Mg$_{2}$Ga$_{2}$(CN$_{2}$)$_{5}$ [C2/c] by r2SCANh -> net magnetization 0.00 μB/atom
Ca$_{2}$CoH$_{6}$ [Fm-3m] by r2SCAN, for the best-conducting or the mean polarisation (remark: above a zero of ε1 at 0.37 eV that is too damped to count) -> energy of the first plasmon for the polarisation of highest conductivity or averaged over polarisations 1.50 eV
ScZr$_{3}$N [Pm-3m] by r2SCAN meta-GGA -> shear modulus 64 GPa, Young's modulus E 165 GPa
SiSe$_{4}$ [I-42d] by r2SCAN+rVV10 -> calculated density 4.32 g/cm³, cohesive energy of the solid 3.31 eV per atom
GdLu$_{3}$O$_{6}$ [Ia-3] by HSE06 hybrid DFT -> calculated VBM–CBM gap 5.31 eV
α-LiAlO2 [R-3m] by r2SCAN meta-GGA -> electronic dielectric constant 2.91, lowest optical phonon frequency ω$_{opt}$(Γ) 258 1/cm, maximum zone-center phonon frequency with LO-TO splitting 857 1/cm
Cu6Sn4Si6P12S [I-43m] by HSE06 hybrid DFT -> calculated minimum direct band gap 1.29 eV
antiperovskite Rb$_{3}$AuO [Pm-3m] by r2SCAN meta-GGA -> net magnetization 0.00 μB/atom
CdSnAsP [I212121], (103) surface by r2SCAN+rVV10 -> surface energy γ 0.79 J/m2
NiSi$_{3}$P$_{4}$ [I-42m] by Boltzmann equation in r2SCAN -> fractional contribution of intermode tunnelling to κ$_{ph}$ at room temperature from the phonon Boltzmann equation in r2SCAN 0.27 %, max-to-min anisotropy ratio of the phonon thermal conductivity at room temperature from r²SCAN BTE calculations 1.16, minimum over directions of the lattice thermal conductivity κ$_{l}$ at room temperature from r2SCAN Boltzmann transport 41.94 W m-1 K-1, mean fractional phonon linewidth at room temperature from r²SCAN Boltzmann transport calculations 0.40 %, directionally averaged lattice contribution to the thermal conductivity at room temperature (DFT, r2SCAN) 46.39 W m-1 K-1; vs measured: thermal conductivity 10 W/(m K) (polycrystal, 300 K, PPMS thermal transport option)
GeSb2Te4 [Cmmm], no spin by r2SCAN+rVV10 -> volume per atom 31.8 Å3/atom
InZrSe$_{3}$ [R-3] by r2SCAN meta-GGA -> net magnetization 0.00 μB/atom
Mo$_{4}$O$_{7}$F [P1], wavelength: 555, thickness: 200 by r2SCAN, for the best-conducting or the mean polarisation (remark: above a zero of ε1 at 0.48 eV that is too damped to count) -> energy of the first plasmon for the polarisation of highest conductivity or averaged over polarisations 11.74 eV
Sr$_{3}$NiO$_{4}$ [Pmmm] by r2SCAN+rVV10 -> volume per atom 14.7 Å3/atom
BaB$_{2}$C$_{2}$ [I4/mcm] by r2SCAN meta-GGA -> net magnetization 0.00 μB/atom
SrO$_{2}$ [Immm] by r2SCAN meta-GGA -> heat of formation -2.08 eV per atom; vs measured: SrO2 (I4/mmm): formation enthalpy -153.6 kcal/mol (298 K)
MgAlBiTe [R3m] by HSE06 hybrid DFT -> calculated minimum direct band gap 0.97 eV
TaB2 [P63/mmc] by r2SCAN meta-GGA (remark: the magnetic order is undecided) -> net magnetization 0.22 μB/atom
LiC6 [P6/mmm] by phonons alone in r2SCAN, at 300 K -> electron λ$_{mfp}$ (300 K, r2SCAN) 40.5 nm
VO [Cmcm], temperature: 300 by r2SCAN+U -> four-phonon contribution to the total scattering rate of heat-carrying phonons at room temperature (BTE, r2SCAN+U) 4.0 %, mean free path at which the normalized cumulative κ$_{ph}$ reaches 0.5 at room temperature in r²SCAN+U BTE calculations 50.9 nm
LiNbO$_{3}$ [Pna2$_{1}$] by HSE06 hybrid DFT -> net magnetization 0.00 μB/atom
KSrTiTaO$_{6}$ [F-43m] by r2SCAN meta-GGA -> volume per atom 12.3 Å3/atom
Zr$_{5}$Zn$_{2}$ [I4/mmm] by r2SCAN meta-GGA -> r2SCAN resistivity of a square wire of width 8 nm at room temperature 60.4 micro-ohm cm
CaGa2N2 [R-3m] by r2SCAN meta-GGA -> net magnetization 0.00 μB/atom